Calculated properties

At the GGA-PBEsol level, a (001) film of NiSi (about 8 Å thick, with Al for the outermost Si) shows an electron work function of 4.04 eV.
According to r2SCAN+rVV10, a tetragonal Fe₂BaAs₂(101) slab in I4/mmm, #139 (11.4 Å thin film) (remark: doubtful) has an electron work function of 4.17 eV. As measured, Fe2BaAs2 (122-type iron arsenide, I4/mmm) has a work function of 1.8 eV ((001) face, photoemission spectroscopy).
At the revPBE+D3(BJ) level, a Ge₃C(11-20) slab in P3m1, #156 (9.0 Å thin film) (remark: doubtful: it includes the strain energy of another functional's geometry) shows a specific surface energy of 0.73 J m-2.
According to MACE-MPA-0 (machine-learned potential), beta-Ta₂N has a Voigt–Reuss–Hill shear modulus of 105.8 GPa, an isotropic Young's modulus in the Voigt–Reuss–Hill (VRH) scheme of 285.1 GPa, a C11 of 450.0 GPa, a C12 of 228.2 GPa, a C13 of 247.9 GPa and a C33 of 450.3 GPa. In the lab, Ta2N (P63/mmc) shows a Young's modulus of 400 GPa (film, vacuum annealed at 600 C, on sapphire, nanoindentation).
At the revTPSS level, Au substituting for Pd (site 2 of 3) in Y3Pd4 in R-3 (12.5% Au) shows a D(E) averaged from about 0.4 eV below to about 0.4 eV above E_F of 0.567 states/eV per atom.
At the GGA-PBEsol level, Ti₂GeO₆ in C2, #5 (remark: doubtful) shows an electron band mass of 1.89 m_e.
According to TPSS, Pt₄S₂Se₃Te₃ in P3m1, #156 has a D(E) averaged from about 0.4 eV below to about 0.4 eV above E_F of 0.323 states/eV per atom.
According to GGA-PBE, a MoPH(11-20) slab in P-6m2, #187 (4.5 Å thin film) has a geometric slab thickness excluding atomic radii of 3.278 Å and a shortest nearest-neighbor distance of 1.736 Å.
At the GGA-PBE level, MoSi₃C₄ in P3m1, #156 shows a lowest zone-center optical phonon frequency (negative if imaginary) of 115.2 cm⁻¹.
According to GGA-PBE, Ta₂GeTe in Imm2, #44 has a calculated VBM–CBM gap of 0.00 eV.
At the GGA-PBEsol level, chalcopyrite InCuSe₂ shows a mean atomic volume of 24.1 Å³ per atom. In the lab, it shows a volume of 24.24 Å³/atom (diffraction).
At the GGA-PBE level, thortveitite-type V₂Mn₂O₇ shows a highest spin moment of any atom of 3.838 μ_B. As measured, V2Mn2O7 (alpha, triclinic, P-1) has an ordered moment of 5.19 μB (single crystal, for Mn, 4 K, single-crystal neutron diffraction refinement).
At the PBE+D3(BJ) level, a free-standing 2D crystal of ReMoS₃Se in Pmn2₁, #31 (layer count 2) shows a calculated VBM–CBM gap of 0.00 eV.
At the PBE+D3(BJ) level, TiMoS4 in P-6m2 shows a D(E) averaged from about 0.4 eV below to about 0.4 eV above E_F of 0.229 states/eV per atom.
At the EAM (force field) level, a CuNiTi(110) slab in I4mm, #107 (10.8 Å thin film) shows a specific surface energy of 1.62 J m-2.
According to GGA-PBEsol, the (11-20) surface of Ga2NP in P3m1 (5.3 Å film) has an ionization energy of 5.42 eV.
At the rVV10 level, a free-standing 2D crystal of MoTe₄Br in P-1, #2 (1L) shows an electron band mass of 0.39 m_e.
According to r²SCAN, a Ni₄Co(001) slab in C2/m, #12 (10.5 Å thin film) has a D(E) averaged from about 0.2 eV below to about 0.2 eV above E_F of 1.212 states/eV per atom, a spin polarization near the Fermi level of -75.92 % and a highest spin moment of any atom of 1.914 μ_B.
According to GGA-PBE, a ZnHg₄Te₅(100) slab in I-4m2, #119 (4.6 Å thin film) has a specific surface energy of 0.09 J m-2.
According to GGA-PBE, a (001) slab of TaInO₄ (~8 Å thick, outermost O replaced by Se) has an ionization energy of 5.84 eV.
At the WC level, an α-La(0001) slab (21.2 Å thin film) shows a D(E) averaged from about 0.2 eV below to about 0.2 eV above E_F of 1.596 states/eV per atom.
According to GGA-PBEsol, ZnMg₄O₅ in Immm, #71 (remark: without LO-TO splitting) has a highest Γ-point phonon frequency of 609 cm⁻¹.
At the GGA-PBEsol level, a HgAg₂SiTe₄(100) slab in I-42m, #121 (6.3 Å thin film) shows an ionization energy of 5.10 eV.
At the revPBE level, hcp Tc in P6₃/mmc, #194 shows a D(E) averaged from about 0.2 eV below to about 0.2 eV above E_F of 1.003 states/eV per atom.